crystal & symmetry & system & method & remark & result & measured \\
\hline
beta-tridymite SiO2 & P63/mmc & -1.6% biaxial strain in the (10-10) plane & non-SCC DFTB (tight binding) & - & energy relative to the unstrained cell 6.252 meV/atom; mean in-plane stress, positive in tension -3.857 GPa & - \\
PtS$_4$Zr & P2/m & sheared by +2.25% between the [010] and [001] axes & GW (G0W0@LDA) & - & computed band gap 1.2 eV & - \\
Al$_2$As$_2$GaP & Cm & - & GGA-PBEsol & without LO-TO splitting & highest zone-center phonon 415 cm⁻¹ & - \\
BGaP$_2$ & P-6m2 & - & r²SCAN & - & hole mass (harmonic mean over directions) 0.670 m_e & - \\
In$_3$N$_5$Y$_2$ & I4/mmm & - & rSCAN & - & electron effective mass 0.16 electron masses & - \\
Al$_2$As$_3$In$_2$Sb & R3m & - & PET-OMAD-S (machine-learned potential) & - & lowest optical phonon at the zone centre (negative if imaginary) 35.89 cm⁻¹ & - \\
InB5N6 & P-62m & - & PBE+D3(BJ) & - & volume 10 Å³ per atom & - \\
KLiSe$_2$ & P6$_3$/mmc & - & GGA-PBEsol & - & computed band gap 0.7 eV & - \\
BaCaHfO$_6$Zr & Pm & +2% axial strain in the [100] direction & r²SCAN & doubtful & hole mass (harmonic mean over directions) 2.061 m_e & - \\
CNbTa & P2/m & - & PET-OMat-S (machine-learned potential) & - & bulk modulus 221 GPa & - \\
C$_2$TaZr & Pmm2 & - & GGA-PBE & - & volume 13 Å³ per atom & - \\
GeO$_8$SiSn$_2$ & Cmmm & - & GGA-PBEsol & - & electron effective mass 0.20 electron masses & - \\
HfCd2 & Fd-3m & on the lattice of HfZn2 & DFT-LDA & - & density of states within about 0.2 eV of the Fermi level 1.149 states/eV per atom & - \\
C$_8$HfSi$_7$ & R3m & - & MACE-MPA-0 (machine-learned potential) & - & volume 11 Å³ per atom & - \\
As$_4$Cu$_3$Mg$_3$ & P-43m & - & GGA-PBE & - & lattice constant a 5.887 Å; density 4.584 g/cm³; mean distance to the nearest neighbour 2.524 Å & - \\
WSbBr & P-6m2 & - & rev-vdW-DF2 & - & density 9.618 g/cm³; mean distance to the nearest neighbour 2.751 Å; lattice constant a 3.219 Å; lattice constant c 14.83 Å; mean distance from the Sb site to its 3 nearest neighbours 2.819 Å & - \\
Ni5AuSn2 & Amm2 & -4.5% uniaxial strain along [010], other dimensions held & PBEsol+SOC & - & density of states within about 0.2 eV of the Fermi level 0.516 states/eV per atom & - \\
Co$_3$Cu & P-6m2 & - & GGA-PBEsol & - & formation energy 0.1 eV per atom & - \\
LaLi$_4$N$_4$Nb & P2/m & - & r²SCAN & - & hole mass (harmonic mean over directions) 0.534 m_e & - \\
HfTa2Nb2C5 & R-3m & - & GGA-PBE & - & density of states within about 0.2 eV of the Fermi level 0.276 states/eV per atom & - \\
O$_6$PbSr$_2$Ti & P4/mmm & - & SevenNet-l3i5 (machine-learned potential) & - & bulk modulus 128 GPa & - \\
As$_3$GaIn$_3$P & R3m & +3% uniaxial deformation along [11-20], cell otherwise fixed & PET-OMAD-S+D3(BJ) (machine-learned potential) & - & energy relative to the unstrained cell 6.726 meV/atom; uniaxial stress, positive in tension 2.826 GPa & - \\
GeN$_4$SiSn & Pm & -1.5% (100) biaxial strain, out-of-plane dimension fixed & SevenNet-l3i5 (machine-learned potential) & - & energy relative to the unstrained cell 5.575 meV/atom; mean in-plane stress, positive in tension -4.558 GPa & - \\
1T-hafnium disulfide & P-3m1 & - & HSE06@PBE & - & computed band gap 1.7 eV & band gap = 1.96 eV (n-type) \\
Ga$_3$In$_9$S$_5$Se$_6$Te & P31m & -3% biaxial strain parallel to (0001) & r2SCAN+rVV10 & - & computed band gap 1.6 eV & - \\
vanadium nitride (VN) & P6$_3$mc & - & SCAN & - & density of states at the Fermi level 0.436 states/eV per atom; mean Fermi velocity 2.334 10⁵ m/s & - \\
wurtzite gallium arsenide & P6$_3$mc & +2.4% biaxial strain parallel to (0001) & r²SCAN & - & volume 24 Å³ per atom & unstrained GaAs (F-43m): volume = 22.59 Å³/atom (diffraction) \\
MoO$_5$Zr & Pm & -1% biaxial strain parallel to (010) & GGA-PBE & doubtful & electron effective mass 0.87 electron masses & - \\
nickel germanide (NiGe) & P6/mmm & - & GGA-PBE & - & computed band gap 0.0 eV & - \\
AlGa$_4$N$_6$Sb & P3m1 & - & r²SCAN & doubtful & density of states within about 0.4 eV of the Fermi level 0.206 states/eV per atom & - \\
HfZrN2 & P-6m2 & -0.8% uniaxial strain along [1-100] & GGA-PBEsol & doubtful & mean Fermi velocity 4.790 10⁵ m/s & - \\
tetragonal PbTiO3 & P4mm & +0.5% biaxial strain in the (001) plane & GGA-PBE & doubtful: it relaxed to a cell whose proportions differ from the given one's by over 8% & volume 14 Å³ per atom & unstrained PbTiO3 (P4mm): volume = 12.66 Å³/atom (90 K, diffraction) \\